{"compound": "zinc-blende GaP", "method": "PBE", "ν_VRH": 0.224, "empirically estimated Vickers hardness [GPa]": 7.725, "polycrystalline longitudinal elastic wave velocity v_l [km/s]": 6.012, "speed of sound (shear waves, polycrystal) [km/s]": 3.584, "θ_D from elastic constants [K]": 428.2, "observed": "Poisson's ratio = 0.244 (isotropic average of measured elastic constants), Knoop hardness = 9.45 GPa (25 g load, varies by ±1550 MPa with indenter orientation), longitudinal speed of sound = 6.33 km/s, transverse speed of sound = 3.75 km/s, Debye temperature = 435 K"}
{"compound": "AlF3", "space_group": "No. 221", "method": "PBEsol", "ν_VRH": 0.248, "polycrystalline longitudinal elastic wave velocity v_l [km/s]": 8.937, "speed of sound (shear waves, polycrystal) [km/s]": 5.174, "θ_D from elastic constants [K]": 752.3}